| Crystal | Symmetry | Case | Method | Remark | Result | expt. |
|---|---|---|---|---|---|---|
| PtPdSi₂ | P2₁ | - | PET-OMat-S (machine-learned potential) | - | volume 15.2 Å^3/atom | - |
| In3GaSbBi3 | Pmm2 | -1% uniaxial strain along [100] | DFT (PBEsol) | - | lattice parameter along the a axis 4.768 Å; b-axis length 4.841 Å; unit cell dimension c 9.635 Å; D_calc 8.683 g/cm³; average distance from each atom to its closest neighbor 3.048 Å; smallest first-neighbour distance of bismuth 3.047 Å | - |
| InB2N3 | Amm2 | - | rVV10 | - | E_f -0.32 eV per atom | - |
| ordered Mg₀.₅Cd₀.₅Te | P4̄m2 | -1.2% uniaxial strain along [001] | DFT (PBEsol) | without LO-TO splitting | highest Γ-point phonon frequency 254 cm^-1 | - |
| Ag₂PdH₄ | I4/mmm | - | PET-OMat-S (machine-learned potential) | without LO-TO splitting | highest Γ-point phonon frequency 1667 cm^-1 | - |
| ScTaPd₆ | P4/mmm | - | DFT (PBEsol) | - | volume 15.1 Å^3/atom | - |
| In₅GaAs₂P₄ | P1 | - | DFT (PBEsol) | - | volume 25.3 Å^3/atom | - |
| GaB3N3As | Cm | at 2 GPa | rev-vdW-DF2 | doubtful: the gap is so narrow that the bands may be inverted | reciprocal of the direction-averaged inverse hole effective mass 0.386 m0 | - |
| Cd₂Zn₂SeSTe₂ | P3m1 | - | DFT (PBE) | - | calculated E_gap 0.71 eV | - |
| TiAuCu₂ | P4/mmm | -3% biaxial strain in the (001) plane | DFT (PBEsol) | - | density of states N(E) averaged over approximately EF ± 0.2 eV 0.752 states/eV per atom; spin polarization ratio near the Fermi energy 20.41 %; highest spin magnetic moment among all atomic sites 0.387 μB; energy relative to the unstrained structure 9.688 meV per atom; mean in-plane stress σ∥ (positive = tensile) -3.047 GPa | - |
| NiAu2In3 | P3m1 | - | DFT (PBEsol) | - | density of states N(E) averaged over approximately EF ± 0.2 eV 0.368 states/eV per atom | - |
| VWS₂Se₂ | P6̄m2 | on the lattice of TaWS2Se2 | PBE+D3(BJ) | - | average distance from each atom to its closest neighbor 2.460 Å; mean V-site bond distance (CN = 6) 2.483 Å | - |
| Mg4Se3Te | P3m1 | +0.8% uniaxial strain along [1-100] | DFT (PBEsol) | without LO-TO splitting | highest Γ-point phonon frequency 315 cm^-1 | - |
| IrCo₂ | P3m1 | -3% biaxial strain in the (0001) plane | DFT (PBE) | - | magnetic moment 0.00 Bohr magnetons per atom | - |
| ordered In₀.₇₅Al₀.₂₅N | R3m | -1% biaxial strain in the (10-10) plane | GFN1-xTB (tight binding) | - | energy relative to the unstrained structure 1.335 meV per atom; mean in-plane stress σ∥ (positive = tensile) -1.337 GPa | - |
| MgCu2-type LuAl₂ | - | - | DFT-LDA | - | E_f -0.51 eV per atom | - |
| Ga₂InN₃ | R3 | +1.6% uniaxial strain along [0001], other dimensions held | r2SCAN meta-GGA | - | calculated direct gap Eg,dir 1.064 eV | - |
| Fe₃Pd₄Pt | I4/mmm | - | DFT (PBEsol) | - | magnetic moment 1.36 Bohr magnetons per atom | - |
| chalcopyrite ZnSnAs2 | I-42d | - | PET-MAD-S 1.6 (machine-learned potential) | - | volume 25.3 Å^3/atom | volume 25.04 Å³/atom (diffraction) |
| cadmium manganite | Fddd | - | PBE+U | - | lattice parameter along the a axis 8.350 Å; b-axis length 8.446 Å; unit cell dimension c 9.959 Å | - |
| In4P2AsSb | Pmm2 | - | DFT (PBE) | - | volume 29.6 Å^3/atom | - |
| BaSrHf₂O₆ | P4/mmm | - | MACE-MPA-0 (machine-learned potential) | - | volume 14.5 Å^3/atom | - |
| ordered Ga₀.₂₅Al₀.₇₅N | P4̄3m | - | GW (G0W0@PBE) | - | calculated direct gap Eg,dir 4.759 eV | Ga0.25Al0.75N (alloy, P63mc): band gap 5.2 eV (film, doped, 295 K, photoluminescence) |
| CoSnH₃ | Cmcm | at 4 GPa | rVV10 | - | density of states N(E) averaged over approximately EF ± 0.2 eV 0.387 states/eV per atom | - |
| ordered In₀.₅Ga₀.₅N | P3m1 | P3m1 order with 12% unlike pairs | MACE-MPA-0+D3(BJ) (machine-learned potential) | - | volume 13.6 Å^3/atom | - |
| Sn₃SeO₆ | P1̄ | -0.8% biaxial strain in the (001) plane | DFT-LDA | - | calculated E_gap 1.48 eV | - |
| strontium stannate | Imma | - | HSE06 hybrid DFT | - | calculated E_gap 3.07 eV | SrSnO3 (Pnma): optical gap 3.88 eV (298 K, direct allowed transition, undoped, UV-visible absorption) |
| Mg₃SnSe₂Te₂ | Pmmm | +2.25% uniaxial strain along [001], other dimensions held | r2SCAN meta-GGA | - | calculated E_gap 0.00 eV | - |
| SrAg4CaO4 | C2 | - | MACE-MPA-0 (machine-learned potential) | - | lowest optical phonon frequency at Γ (imaginary shown as negative) 40.65 cm^-1 | - |
| TaNbW₂As₈ | Cm | - | r2SCAN meta-GGA | - | smallest first-neighbour distance of arsenic 2.450 Å; d_max from As to its first coordination shell 3.024 Å | - |
| LiCuS2 | Pnnm | - | B3LYP | - | calculated E_gap 1.39 eV | - |
| cubic strontium titanate | - | at 8 GPa | AM05 | - | calculated direct gap Eg,dir 2.192 eV | SrTiO3 (Pm-3m) at ambient pressure: smallest direct gap 3.74 eV (photoelectrolysis quantum efficiency) |